First-principles data

As2Se3 (C2/m), +1% uniaxial strain along [001] by DFT-LDA => electron effective mass 0.21 m_e; vs experiment: unstrained As2Se3 (phase not stated): electron mass = 0.36 m_e
CrFeCl<sub>4</sub> (Cm), biaxial ε<sub>∥</sub> = +2.4%, (001) plane by rev-vdW-DF2 => cell volume per atom 22 Å^3/atom
magnetite (Fe3O4) (Fd-3m) by DFT (PBE) => mean density of states in a window of roughly ±0.4 eV centred on E<sub>F</sub> 0.431 states/eV per atom, spin polarization near the Fermi level -82.97 %, maximum local spin moment 4.055 μB; vs experiment: ordered moment = 4 μB (powder, for Fe, 298 K, A (tetrahedral) site, room temperature uncertain)
wurtzite MgTe (P6<sub>3</sub>mc) by DFT (r2SCAN) => cell volume per atom 34 Å^3/atom; vs experiment: volume = 33.00 Å³/atom (diffraction)